Calculated properties

crystal & space group & system & measured & theory & remark & result \\
\hline
HgMnTe2 & P-4m2 & Al substituting for Hg, 1 in 8 & - & GGA-PBE & - & lattice constant a 4.572 Å; lattice constant c 6.367 Å; mean distance from the doped site to its 4 nearest neighbours 2.684 Å; change in volume per atom -0.626 % \\
stishovite (SiO2) & P42/mnm & - & a = 4.179, c = 2.665 Å (stishovite, 298 K, X-ray diffraction), density 4.287 g/cm³ (stishovite) & GGA-PBEsol & - & lattice constant a 4.194 Å; lattice constant c 2.683 Å; density 4.228 g/cm³; mean distance to the nearest neighbour 1.768 Å; shortest distance between two atoms 1.768 Å \\
(010)-oriented Sc$_2$In$_3$AlN$_6$ surface & C2/m & d$_{slab}$ = 4.8 Å & - & r²SCAN & doubtful & work function 3.72 eV \\
W$_2$MoS$_6$O$_3$ & Cmmm & - & - & GGA-PBE & doubtful: the cell and its end members may not have kept one structure & energy of mixing from W2MoO9 and W2MoS9 in the Cmmm structure -3.572 meV/atom \\
(110)-oriented TiCoBi surface & F$\bar{4}$3m & d$_{slab}$ = 10.5 Å & - & SevenNet-l3i5 (machine-learned potential) & - & surface energy 1.30 J/m2 \\
Pb2Si3C5 & C2 & (100) surface, 7.5 Å film & - & GGA-PBE & - & ionization potential 3.69 eV \\
(010)-oriented MgCd$_2$C$_3$N$_6$ surface & C2/m & d$_{slab}$ = 10.3 Å & - & LDA & doubtful: it includes the strain energy of another functional's geometry & surface energy 0.67 J/m2 \\
Pb$_5$S$_4$Se & C2/m & - & - & MACE-MPA-0 (machine-learned potential) & - & lowest optical phonon at the zone centre (negative if imaginary) 19.55 cm⁻¹ \\
HfZrSe$_4$ & C2/m & 2D form, 2-layer-thick film & - & HSE06@PBE & - & calculated band gap 1.10 eV \\
K$_3$TaNb$_2$O$_9$ & Amm2 & - & - & r²SCAN & - & electron effective mass 0.51 m_e \\
(100)-oriented Ti$_2$BC surface & P2$_1$/m & d$_{slab}$ = 8.7 Å & - & r2SCAN+rVV10 & - & work function 3.22 eV \\
Ni$_2$AuSn & Fm$\bar{3}$m & - & - & GGA-PBE & doubtful: it includes the strain energy of another functional's geometry & formation energy -0.10 eV/atom \\
TiSSe & P3m1 & 2D form, 5-layer-thick film & - & PBE+D3(BJ) & - & density of states within about 0.2 eV of the Fermi level 0.250 states/eV per atom \\
K2AgBi & Cmcm & - & - & r²SCAN & - & calculated band gap 1.06 eV \\
Sb$_2$Te$_3$ & Pnma & 2D form, 1 layer thick & - & r2SCAN+D3(BJ) & - & electron affinity 3.97 eV \\
(0001)-oriented β-Sn$_3$N$_4$ surface & - & d$_{slab}$ = 5.2 Å & bulk Sn3N4 (Fd-3m): band gap 1.6 eV (powder, soft X-ray absorption and emission spectroscopy) & r²SCAN & - & calculated smallest direct gap 0.318 eV \\